Computed values

r²SCAN gives Cu1 Ga2 Zr1 [P4/mmm] a shear modulus μ of 72 GPa and a tensile modulus of 180 GPa.
r²SCAN predicts that Ir2 O9 Sr3 [R-3c] has a formation enthalpy of -1.86 eV/atom.
r²SCAN gives WMn3B4 [Pm] a formation enthalpy of -0.44 eV/atom.
r²SCAN gives V_Ca[0] in Ag3 Ca1 Ga2 [Cmmm] (Ca-rich chemical potentials) an E_f of 2.72 eV.
r²SCAN predicts that Ca1 Nb1 O11 Ta3 [P6_322] has a mean atomic volume of 12.9 Å^3/atom.
r²SCAN predicts that Ti3Re2OsSi3 [Amm2] has a shear modulus μ of 139 GPa and a tensile modulus of 349 GPa.
r2SCAN+rVV10 gives the (10-10) surface of sudburyite (PdSb) [P63/mmc] a specific surface energy of 0.98 J/m2.
r²SCAN gives the (010) surface of La3Pt2Si3 [Cmcm] a specific surface energy of 0.90 J/m2.
the study of adsorption in the RPA (on RPBE's orbitals and structures) predicts that the (110) surface of NiBe [Pm-3m] has a RPA site-preference energy of CO (top minus best other site) of -0.14 eV and a RPA energy of H at the top site relative to its most stable non-top site of 0.30 eV.
r²SCAN gives a neutral Au vacancy in BaSrAuSi3 [Fmmm] a M_tot(with vacancy) − M_tot(pristine) of 0.00 μ_B.
r²SCAN gives In3 Mg1 Sc5 [P6_3/mcm] a mean atomic volume of 22.8 Å^3/atom.
a search for surface states (r2SCAN) predicts that Bi4 O11 Ta2 [P-1] (face: (0 0 1)) has a calculated combined extension of occupied and unoccupied surface states into the gap of 0.03 eV, a calculated intrusion of filled surface bands into the bulk gap of 0.03 eV and a calculated extent of unoccupied surface states into the band gap of 0.00 eV.
r2SCANh gives defect chalcopyrite ZnAl2Se4 a calculated minimum vertical gap between the valence and conduction bands of 3.46 eV, a calculated band gap in the presence of spin-orbit coupling of 3.34 eV, a mass density of 4.28 g/cm^3 and an energy above the convex hull of competing phases of -30 meV per atom. When it is measured, the band gap is 3.52 eV (13 K, optical energy gap), the band gap is 3.68 eV (single crystal, 10 K, direct, from A exciton series limit, E||c, excitonic reflection spectra) and the density is 4.37 g/cm³ (chalcopyrite type).
r²SCAN predicts that ThFe4Al8 [I4/mmm] has a magnetic moment per atom of 0.00 μB/atom.
r²SCAN predicts that Co2 Mn3 [R-3m] has a calculated electronic band gap of 0.00 eV.
HSE predicts that Al23 Ca16 O52 Sc1 [I-4] has a calculated electronic band gap of 5.53 eV.
r²SCAN gives Cr1 N32 Ta15 Zn8 [P1] a formation enthalpy of -0.94 eV/atom.
r²SCAN predicts that a B3 Sc1 W1(101) slab [Cmcm] has a specific surface energy of 2.77 J/m2.
r²SCAN predicts that an ordered W0.5Mo0.5(131) slab [Cmmm] has an electron work function of 4.21 eV.
r²SCAN gives a Cu2 Se3(111) slab [Fdd2] a specific surface energy of 0.09 J/m2.
HSE predicts that Al2 Ga1 N3 [Cmc2_1] has a HSE06 Fermi surface complexity factor for electrons of 1, an effective mass m* of electrons along the axis of smallest mass from the HSE06 hybrid functional of 0.28 m0, a HSE06 electron effective mass along the heaviest direction of 0.30 m0, a HSE06 minimum direct CB1–CB2 splitting near the CBM of 1.52 eV, an assured electron Fermi-surface complexity factor Nv*K* at the HSE06 level of 1 and an assured electron density-of-states effective mass (HSE06) of 0.29 m0.
r²SCAN predicts that La1 Pd3 Se4 [Pm-3n] has an incompressibility of 92 GPa.
r²SCAN predicts that rock salt MgO has a calculated electronic band gap of 5.69 eV. When MgO (Fm-3m) is measured, the band gap is 7.8 eV.
r²SCAN gives La12Ni23Rh36Bi [P-6m2] a formation enthalpy of -0.35 eV/atom.
r2SCAN+rVV10 predicts that Ac2 I2 Pb1 [R-3m] has an incompressibility of 20 GPa.
r²SCAN predicts that BaLa2O2 [I4/mmm] (no spin) has a mass density of 4.26 g/cm^3, an E_coh per atom of 5.53 eV/atom and a N(EF) of 0.82 per eV per atom.
r²SCAN gives a Ca1 Pd2 Si1(101) slab [Pnma] an electron work function of 2.91 eV.
HSE predicts that La2 Nb1 O5 [C2/m] has a mean atomic volume of 15.2 Å^3/atom.
r2SCAN+U+rVV10 predicts that Ba1 Ni4 O8 [R-3m] has a calculated minimum vertical gap between the valence and conduction bands of 0.45 eV and a calculated band gap in the presence of spin-orbit coupling of 0.44 eV.
r²SCAN predicts that Fe3 Ge2 Ho1 [Pnma] has a shear modulus μ of 62 GPa and a tensile modulus of 157 GPa.
a calculation of effective masses (r2SCAN on HSE06+D3's structure, without spin-orbit coupling) predicts that wurtz-stannite Li2CdSnS4 has an energy separation to the next band at the valence band maximum of 0.00 eV.
r2SCAN+rVV10 gives Fe1 Ge2 Mn3 [Ibam] (spin-unpolarized) a formation enthalpy of 0.38 eV/atom.